First-principles data

A neutral V vacancy in V6WSi in Pm-3 (32-atom cell, from the pure elements) was studied in DFT-PBEsol, where its E_f equals 3.05 eV. Within BEEF-vdW, the TaRuSi(010) surface in Pnma, No. 62 (3.8 Å slab) is found to have an electron work function of 4.87 eV. the hexagonal GOS(10-11) surface (11.8 Å slab) was studied in DFT-PBEsol, where its ionization potential equals 2.12 eV. Within DFT-r2SCAN, B8 aluminum phosphide is found to have an a of 3.593 Å and a unit cell dimension c of 5.720 Å. Within HISS, Pt2ZnGa2 in P-3m1, No. 164 is found to have a B0 of 158 GPa. Within DFT-r2SCAN, AgCu3 in P4/mmm is found to have a V/N of 13.0 Å³/atom. Within DFT-PBEsol, MgZn3Ge2O8 in R-3m is found to have a D_calc of 5.684 g/cm3, an average nearest-neighbor distance ⟨dNN⟩ of 1.875 Å, an a of 5.877 Å, a unit cell dimension c of 14.47 Å, a mean interatomic distance between magnesium and its 6 nearest neighbouring atoms of 2.073 Å and a mean interatomic distance between zinc and its 6 nearest neighbouring atoms of 2.093 Å. Bi on the Ge site in pyrite-type GeN2 in Pa-3, No. 205 (substitution level 1/8) was studied in PET-MAD-S 1.6 (machine-learned potential), where its ΔE_sub equals 3.78 eV. Within BEEF-vdW, a neutral vacant Pd site (site 3 of 3) in PtPd5 in C2/m, No. 12 (supercell size: 36 atoms) is found to have a DOS near EF (about ±0.4 eV) of 1.706 states/eV per atom. Na on the Ca site in SrCaSn2O6 in Pmn21, No. 31 (substitution level 1/4) was studied in DD-PBE0 (remark: doubtful), where its net magnetic moment of the simulation cell (spin only) equals 0.500 μB and its largest local magnetic moment (spin contribution) equals 0.045 μB. Within r2SCAN+SOC, N on the Se site (site 3 of 6) in NbWMoSe6 in Cm, No. 8 (substitution level 1/18) (remark: doubtful: it includes the strain energy of another functional's geometry) is found to have a ΔE_sub of 1.19 eV. Within AM05, the (001) surface plane of germania (GeO2) in C2/m, No. 12 (10.6 Å slab) is found to have an electron affinity of 5.54 eV. Within DFT-HSE06, the (010) surface of InAuAs2 in C2/m (3.7 Å film) is found to have a computed minimum direct band gap of 0.671 eV. Sb on the Sn site (next to 2 Ge, 1 Si and 1 Sn) in Sn3Ge4Si5 in Cm, No. 8 (substitution level 1/6) was studied in DFT-HSE06 (remark: doubtful: it includes the strain energy of another functional's geometry), where its ΔE_sub equals 0.64 eV. Within DFT-HSE06, I on the S site (6-fold site) in barium hafnium sulfide (BaHfS3) in Cmmm, No. 65 (substitution level 1/18) is found to have a ΔE_sub of 1.51 eV. Within DFT-r2SCAN, Ge on the Al site in Zr5AlPb2 in C2/c, No. 15 (substitution level 1/4) is found to have a DOS near EF (about ±0.4 eV) of 0.845 states/eV per atom. Within rev-vdW-DF2, AgNCO in P21/m, No. 11 is found to have a formation energy from the elements of -0.29 eV atom⁻¹. In experiments on it, the formation enthalpy is -0.2473 eV/atom (cyanate). Within HSE06+D3(BJ), a sheet of SnAsSe3 in R3m (2 layers) is found to have a DOS near EF (about ±0.2 eV) of 0.413 states/eV per atom. Within PBEsol+D3, InAl2As3 in Pmn21, No. 31 is found to have a computed VBM–CBM gap of 0.89 eV. V substituting for Cr in SrMnCr2O8 in P-3 (1 in 6) was studied in DFT-PBEsol (remark: not the ground state), where its computed energy gap between occupied and unoccupied states equals 0.000 eV. Within PET-MAD-S 1.6 (machine-learned potential), La6SbAs2Br6 in P-31m, No. 162 (remark: doubtful: it includes the strain energy of another functional's geometry) is found to have a formation energy from the elements of -2.08 eV atom⁻¹. Within rMS-RPBEl, the (11-20) surface of BaZn2Al in R3m (6.5 Å film) (remark: doubtful: it includes the strain energy of another functional's geometry) is found to have a surface formation energy of 0.59 J/m2. Cs2Cu3HfF12 in R-3m, No. 166 was studied in HSE12s (remark: not the ground state; doubtful), where its computed widest DOS gap near the Fermi level EF equals 6.242 eV. the NaLiBe2P2(11-20) surface in P-3m1, No. 164 (7.3 Å slab) was studied in HSEsol, where its computed minimum direct band gap equals 2.206 eV. Within DFT-HSE06, Sc on the La site in La2RhPt3Si4 in C222, No. 21 (substitution level 1/6) is found to have a ΔE_sub of 0.89 eV. Within DFT-PBEsol, a neutral Cr vacancy (14-fold site) in Ta13Cr3 in Amm2 (32-atom cell, Ta-rich) is found to have an E_f of 3.08 eV. Within DFT-r2SCAN, a neutral vacant O site in Cu7BiO12 in Im-3, No. 204 (supercell size: 40 atoms, reference: pure elements) is found to have an E_f of 1.07 eV. CaNbSi2O7 in C2, No. 5 was studied in v2-sregTM, where its DOS near EF (about ±0.4 eV) equals 0.512 states/eV per atom. A neutral Ag antisite on the Pd site in LaPd4Ag2 in I4/mmm, No. 139 (supercell size: 28 atoms, reference: pure elements) was studied in r2SCAN+SOC (remark: doubtful: it includes the strain energy of another functional's geometry), where its E_f equals 0.33 eV. Within DFT-r2SCAN, Ba4Pd5Rh3Cd4 in Cm, No. 8 is found to have a formation energy from the elements of -0.39 eV atom⁻¹. Within DFT (LDA), the (001) surface of TiVO4 in Pmma (9.4 Å film) (remark: doubtful: it includes the strain energy of another functional's geometry) is found to have a surface formation energy of 1.77 J/m2. Within DFT-PBEsol, CsPrCdTe3 in Cmcm is found to have a V/N of 37.6 Å³/atom. Experiment gives it a volume of 38.59 Å³/atom (293 K, diffraction).